DFT results

When SnO2 (P42/mnm) is measured, the volume is 11.92 Å³/atom (diffraction).
Task: estimate the SCAN result for rutile SnO2 (P42/mnm).
Answer: average volume per atom 12.1 Å3/atom

Q: What does MACE-MPA-0 (machine-learned potential) give for ZnCdO2 (P4/mmm) (+2.4% biaxial strain in the (100) plane)?
A: The average volume per atom is 12.4 Å3/atom.

Q: What does r2SCAN give for SnPbZr2O6 (Pmm2)?
A: The average volume per atom is 14.5 Å3/atom.

Task: estimate the PBE+U result for LiCuFeO2 (Pnma).
Answer: average volume per atom 10.9 Å3/atom